Computed values

Al₃CoRu₂ in #129 by DFT-LDA → D(E) averaged from about 0.4 eV below to about 0.4 eV above EF 0.689 states/eV per atom
Zn₂CdMg₃S₆ in #8, Mg-site Al (Al(Mg)) (site 1 of 3), 1-in-9 replacement by r2SCAN+D3(BJ) → substitution energy 2.5 eV
Sb₂S₃ (antimony(III) sulfide) in #2, freestanding sheet, layer count 1 by HSE06+D3 → theoretical band gap 3.2 eV; vs observed: bulk Sb2S3 (Pnma): band gap 1.68 eV
VHf₃C₂As₂ in #156, neutral H interstitial defect (Hᵢ), simulation box of 32 atoms by HSE03 → D(E) averaged from about 0.4 eV below to about 0.4 eV above EF 0.326 states/eV per atom
In₄AsSb₃(010) surface in #12, 10.4 Å slab by BEEF-vdW → E_vac − EF 4.6 eV
Hf2Ti2N3 in P-1, neutral Hf-on-Ti antisite, 35-atom cell, from the pure elements by HSE06 hybrid DFT (remark: doubtful: it includes the strain energy of another functional's geometry) → E_f 0.7 eV
AlIn₆P₆Sb in #160, neutral P vacancy (V(P)) (site 1 of 6), 42-atom host supercell, chemical potentials taken from the elemental phases by r2SCAN meta-GGA (remark: doubtful) → E_f 2.7 eV
3R-indium(II) selenide, Se-site Br (Br(Se)) (site 1 of 2), 1-in-14 replacement by r2SCAN+D3(BJ) → theoretical largest spacing between adjacent energy levels near the Fermi level 0.724 eV, theoretical gap between the highest occupied and lowest unoccupied levels 0.000 eV; vs observed: undoped InSe (R3m): band gap 1.26 eV (300 K, Photoluminescence)
NbTi2SiC4 in P3m1, (11-20) surface, 8.1 Å film by DFT (PBEsol) → surface energy 2.0 J m-2
Ga₆InP₃As₄ in #160, Ga-site Ge (Ge(Ga)) (site 1 of 6), 1-in-18 replacement by PET-OMat-S+D3(BJ) (machine-learned potential) → substitution energy 1.2 eV
In₂ZnPd₈(110) surface in #12, 11.7 Å slab by DFT (PBEsol) → D(E) averaged from about 0.2 eV below to about 0.2 eV above EF 0.460 states/eV per atom
TiNi(010) surface in #62, 4.1 Å slab by r2SCAN meta-GGA → E_vac − EF 4.3 eV
PdMnNb₂ in #123, Pd-site Pt (Pt(Pd)), 1-in-8 replacement by DFT (PBEsol) → substitution energy -0.6 eV
wolframite-type ferrous molybdate(001) surface in #13, 7.3 Å slab by DFT (PBEsol) → surface energy 1.0 J m-2
Ba2LaNbO6 in C2/m, Ir substituting for Nb, 1 in 4 by HISS → theoretical largest spacing between adjacent energy levels near the Fermi level 2.603 eV, theoretical gap between the highest occupied and lowest unoccupied levels 2.603 eV, M_tot per cell 2 μB
NiPt₄Co₂Fe₃ in #25 by HSE06 hybrid DFT → D(E) averaged from about 0.2 eV below to about 0.2 eV above EF 0.332 states/eV per atom, spin polarisation of the electronic states near the Fermi level -35.58 %, largest local magnetic moment (spin contribution) 3.495 μB
Al₃CuNi, slab model of the (11-20) surface, t ≈ 8 Å, outermost Al atoms replaced with Mg by r2SCAN meta-GGA → E_vac − EF 3.5 eV
ZrIrSn in Pnma by MS-PBEl → D(E) averaged from about 0.4 eV below to about 0.4 eV above EF 0.491 states/eV per atom
Cu₂MgCaP₂(11-20) surface in #164, 7.9 Å slab by DFT (PBEsol) → E_vac − E_CBM 3.3 eV
B2 MnNi, Mn-site As (As(Mn)), 1-in-16 replacement by SevenNet-l3i5 (machine-learned potential) → substitution energy 0.0 eV
HfMo₂O₈ (hafnium molybdate) in #164, freestanding sheet, thickness of 2 layers by LAK → E_vac − E_CBM 5.3 eV
PtTiSTe₃ in #156, S-site N (N(S)), 1-in-4 replacement by rVV10 → substitution energy 0.9 eV
monoclinic arsenic(III) telluride, As-site Be (Be(As)) (6-fold site), x_Be = 5% by HSE06 hybrid DFT → theoretical largest spacing between adjacent energy levels near the Fermi level 0.777 eV, theoretical gap between the highest occupied and lowest unoccupied levels 0.000 eV; vs observed: undoped As2Te3 (C2/m): band gap 1.0 eV (298 K)
Zn₅S₂SeTe₂(11-20) surface in #160, 4.0 Å slab by HSE06 hybrid DFT → surface energy 0.2 J m-2